Simulation summary

| Formula | Space group | System | measured | Theory | Remark | Result |
|---|---|---|---|---|---|---|
| Be₂YTaSi₂ | P-3m1 | (11-20) facet, 5.6 Å thin film | - | PET-OMat-S (machine-learned potential) | - | surface energy σ 1.63 J m-2 |
| ordered Ga₀.₅Al₁.₅O₃ | R3 | Pb at the Ga position, 1/4 substitution | Ga0.5Al1.5O3 (alloy, R-3c): band gap 7.88 eV (film, XPS energy-loss onset) | r²SCAN | - | calculated widest band gap in the vicinity of the Fermi level 2.377 eV; calculated electronic gap between occupied and empty levels 0.419 eV |
| trigonal Te | P3221 | Bi substituting for Te, 1 in 27 | - | PBE+D3 | doubtful: it includes the strain energy of another functional's geometry | energy of substitution -0.21 eV |
| Ta₂NbCo₈Al | C2/m | - | - | MACE-MPA-0 (machine-learned potential) | - | G_VRH 85.69 GPa; modulus of elasticity (Hill average) 228.8 GPa; highest Γ-point phonon frequency of the simulation cell 408.3 1/cm; mixing energy relative to Ta₃Co₈Al and Nb₃Co₈Al in the C2/m structure -4.500 meV atom⁻¹; ν (Hill average) 0.335; longitudinal sound velocity v_l (polycrystalline) 5.699 km/s |
| AlPN₂ | C2/m | - | - | PW91 | - | calculated energy gap 1.25 eV |
| ordered Ta₀.₅Nb₀.₅Al₃ | C2/m | (010) facet, 3.8 Å thin film | - | PBE | - | DOS near E_F (about ±0.2 eV) 0.986 states/eV per atom |
| antifluorite Li₂Se | - | Cl at the Se position, 1/16 substitution | - | r²SCAN | - | energy of substitution 1.61 eV |
| monoclinic AlGaO₃ | C2/m | - | - | PET-MAD-S 1.6 (machine-learned potential) | - | average volume per atom 10.0 Å³/atom |
| TaWMo₃P₅ | P3m1 | C at the P position (site 4 of 5), 1/20 substitution | - | LDA | - | energy of substitution 2.08 eV |
| ordered In₀.₅Ga₀.₅S₀.₅Se₀.₅ | R3m | freestanding sheet, 3L | - | PBE+D3(BJ) | - | cleaving energy 0.31 J m-2 |
| CoAl | - | (001)-oriented film, thickness t ≈ 12 Å (ordered-cell indices), Ag substitution at the outermost Al sites | - | optB86b-vdW | - | DOS near E_F (about ±0.2 eV) 0.942 states/eV per atom; spin polarization P close to the Fermi level -46.46 %; maximum site-projected spin moment 1.297 μB |
| AuCu3-type LaPb₃ | - | - | a = 4.903 Å | PBE | - | unit-cell edge length a 4.980 Å; crystal density 10.22 g/cm^3; average nearest-neighbor distance ⟨d_NN⟩ 3.521 Å; minimum atomic pair distance r_min 3.521 Å |